Simulation summary

Crystal  Symmetry  System  Method  Remark  Result  measured
hexagonal NbYN<sub>2</sub>S  P-6m2  uniaxial [0001] strain of -0.5%  GGA-PBEsol  -  unit-cell parameter a 3.646 Å; unit-cell parameter c 12.59 Å; mass per unit volume 5.544 g/cc; mean nearest-neighbour distance 2.184 Å; minimum first-shell coordination distance d<sub>min</sub> of S 2.766 Å; maximum distance from S to its first-shell neighbors 2.882 Å  -
GeCrTe<sub>3</sub>  -  two-dimensional crystal  GGA-PBE  -  net spin moment 0.60 μ_B/atom  -
trigonal ZnCdMg<sub>2</sub>O<sub>4</sub>  P3m1  P3m1 configuration, 10% heteroatomic pairs  GGA-PBEsol  -  atomic volume 12.9 Å³/atom  -
IrMoO5  Amm2  +1.5% biaxial strain in the (001) plane  GGA-PBE  -  maximum distance from O to its first-shell neighbors 2.062 Å; lattice strain Δd/d<sub>0</sub> of the (001) planes -0.584 %  -
tetragonal Ru<sub>2</sub>PbSrO<sub>6</sub>  P4/mmm  -  GGA-PBE  -  net spin moment 0.37 μ_B/atom  -
cubic BN  -  1.5 GPa  revPBE  -  atomic volume 6.0 Å³/atom  BN (F-43m) at ambient pressure: volume = 5.91 Å³/atom (diffraction)
Y2Ge2S5  -  sheet  vdW-DF  -  computed smallest direct gap 1.209 eV  -
tetragonal SnSiO<sub>4</sub>  I4<sub>1</sub>md  -  MACE-MPA-0+D3(BJ) (machine-learned potential)  -  E<sub>f</sub> -2.29 eV per atom  -
orthorhombic TiSi  Cmmm  -  r²SCAN  -  DOS within ~0.2 eV of E<sub>F</sub> 0.536 states/eV per atom  -
cubic MoNa<sub>3</sub>F<sub>6</sub>  Fm-3m  15 GPa  HSE06@PBE  -  largest single-site spin moment (m<sub>max</sub>) 2.421 μB  -
trigonal Hg3SSeTe  #156  -  rSCAN  -  atomic volume 30.4 Å³/atom  -
trigonal SnGe<sub>2</sub>Se<sub>3</sub>  P-3m1  -0.5% (0001) biaxial strain  MACE-MPA-0 (machine-learned potential)  -  E<sub>strained</sub> − E<sub>unstrained</sub> 0.239 meV per atom; avg. in-plane stress (+ = tension) -0.319 GPa  -
orthorhombic AlCuTa<sub>2</sub>  Pmmm  -  WC  doubtful  average electron speed at the Fermi level 3.657 10⁵ m/s  -
monoclinic Al<sub>3</sub>In<sub>2</sub>Sc<sub>3</sub>N<sub>8</sub>  C2/m  -  PET-OMat-S (machine-learned potential)  -  G<sub>VRH</sub> 122.9 GPa; polycrystalline Young's modulus (Hill) 303.8 GPa  -
tetragonal CdSrF<sub>4</sub>  P4/mmm  -  GGA-PBE  doubtful  harmonic average of the effective mass of holes over crystal directions 2.056 mₑ  -
orthorhombic SnHfPb<sub>2</sub>O<sub>6</sub>  Pmm2  -  MACE-MPA-0 (machine-learned potential)  -  atomic volume 14.4 Å³/atom  -
monoclinic Ti<sub>3</sub>SrBa<sub>2</sub>O<sub>9</sub>  Cm  +1.5% (001) biaxial strain  GGA-PBEsol  -  atomic volume 12.7 Å³/atom  -
tetragonal SnGeO<sub>4</sub>  I4<sub>1</sub>/a  -  SevenNet-l3i5 (machine-learned potential)  -  atomic volume 10.8 Å³/atom  -
Si2GeO6  C2  -1% biaxial strain in the (001) plane  rigid-ion Morse (force field)  -  E<sub>strained</sub> − E<sub>unstrained</sub> 0.656 meV per atom; avg. in-plane stress (+ = tension) -0.768 GPa  -
tetragonal Ti<sub>2</sub>CaS<sub>4</sub>  I4<sub>1</sub>/amd  -  LDA  doubtful: it includes the strain energy of another functional's geometry  ΔE (vs. P2/m phase) 137.1 meV per atom  -
orthorhombic V<sub>2</sub>TiHfO<sub>8</sub>  C222  -1.5% (010) biaxial strain  rSCAN  -  net spin moment 0.17 μ_B/atom  -
In2PAs  Cm  -  GGA-PBE  doubtful  G<sub>VRH</sub> 26.82 GPa; polycrystalline Young's modulus (Hill) 68.96 GPa; VRH Poisson's ratio 0.285; estimated Vickers hardness (empirical correlation) 4.050 GPa; polycrystalline longitudinal sound velocity 4.236 km/s; S-wave velocity of the polycrystalline material 2.321 km/s  -
VB2  P6/mmm  on the lattice of TaB2  PET-OMat-S (machine-learned potential)  -  elastic stiffness c44 105.5 GPa; VRH Poisson's ratio 0.106; polycrystalline longitudinal sound velocity 8.461 km/s; S-wave velocity of the polycrystalline material 5.619 km/s; elastic-constant Debye temperature T<sub>D</sub> 872.7 K  unstrained VB2 (P6/mmm): Debye temperature = 880 K
orthorhombic SiPCl  Ima2  1 GPa  HSE06@PBE  -  computed smallest direct gap 2.256 eV  -